Simulation summary

compound	space group	system	theory	result	experiment
ordered Sn₀.₅Si₀.₅C	P4̄m2	-	DFT (LDA)	volume 13 A^3/atom	-
Ga2AlP3	Cm	-	GFN1-xTB (tight binding)	volume 22 A^3/atom	-
TiN	Fm-3m	on the lattice of HfN	DFT-r2SCAN	density of states N(E) averaged over approximately E_F ± 0.2 eV 0.544 states/eV per atom; average electron speed at the Fermi level 5.825 10⁵ m/s	-
HfO₃Sn	R3̄	-	GW (G0W0@PBEsol)	calculated minimum vertical band gap 4.599 eV	-
MoNbP₄Ta₂	P3m1	+1.5% (0001) biaxial strain	DFT-r2SCAN	lattice strain Δd/d_0 of the (0001) planes -1.028 %	-
GeN₄Si₂	R3m	under uniaxial strain of +1.2% in the [11̄00] direction	GFN1-xTB (tight binding)	volume 10 A^3/atom	-
ordered Sn₀.₃₁₂₅Ge₀.₆₈₇₅	Pm	-0.8% (001) biaxial strain	DFT-r2SCAN	calculated VBM–CBM gap 0.0 eV	-
fcc Ir	Fm3̄m	-	CHGNet 0.3.0 (machine-learned potential)	volume 15 A^3/atom	volume = 14.15 Å³/atom (diffraction)
rock-salt InN	Fm-3m	-	DFT (LDA)	volume 12 A^3/atom	InN (P63mc): volume = 15.39 Å³/atom (diffraction)
Ir2Pd	I4/mmm	-0.8% biaxial strain in the (001) plane	DFT-PBEsol	lowest Γ-point phonon frequency excluding acoustic modes (imaginary reported as negative) 126.8 1/cm	-
CHfOPb	P3m1	at 3 gigapascals	rev-vdW-DF2	lattice parameter a 3.590 angstrom; lattice constant c 6.425 angstrom; density 9.582 g cm⁻³; ⟨d_NN⟩ 2.149 angstrom; shortest O–neighbor distance in the first coordination shell 1.982 angstrom; maximum first-shell O–neighbour separation r_max 1.982 angstrom	-
cubic PbHfO3	Pm-3m	started as Pmmm	DFT-PBEsol	energy relative to the Pm3̄m phase 0.00 meV/atom	-
rutile HfO₂	P4₂/mnm	-	DFT-PBEsol	calculated minimum vertical band gap 3.972 eV	HfO2 (monoclinic, P21/c): smallest direct gap = 5.61 eV (powder, 300 K, diffuse reflectance)
ordered Hf₀.₇₅Ti₀.₂₅O₂	I4̄2m	-	rVV10+U	volume 11 A^3/atom	-
HgMnSe₂	R3m	-	SCAN	maximum spin magnetic moment on a single atom 4.449 μB	-
beta-MgCl2	P-3m1	-	SevenNet-0+D3(BJ) (machine-learned potential)	bulk elastic modulus 19 GPa	-
CoZn₃	P4₂/mnm	-	SevenNet-l3i5 (machine-learned potential)	formation energy from the elements -0.1 eV per atom	-
GeIrNi₃Si₃	Pm	+0.75% (001) biaxial strain	revPBE	calculated VBM–CBM gap 0.0 eV	-
Ge₄SiSn₂Zr	Cm	Cm-ordered, unlike-pair fraction 0%	DFT-PBEsol	formation energy from the elements 0.1 eV per atom	-
ordered In₀.₅Al₀.₅N	P3m1	-	PBE+D3	calculated VBM–CBM gap 0.9 eV	In0.5Al0.5N (alloy, wurtzite, P63mc): optical gap = 2.56 eV (film, sputtered on sapphire, degenerate n-type 10^20-10^21 cm-3, Burstein-Moss shifted)
CdMgS₆Zn₄	R3m	+1% (112̄0) biaxial strain	DFT (LDA)	harmonic mean of the directional hole effective masses 0.539 m0; strain energy E_s 1.413 meV/atom; average in-plane stress (σ_xx + σ_yy)/2 (tensile > 0) 1.275 GPa	-
Al₂BiLaO₆	I4̄2m	under uniaxial strain of -1.5% in the [001] direction	DFT-PBEsol	volume 11 A^3/atom	-
AlHO₂	-	sheet	HSEsol	ionization potential 6.8 eV	-
orthorhombic Co₂P	-	-1.2% (100) biaxial strain	DFT-PBEsol	strain energy E_s 3.657 meV/atom; average in-plane stress (σ_xx + σ_yy)/2 (tensile > 0) -4.629 GPa	-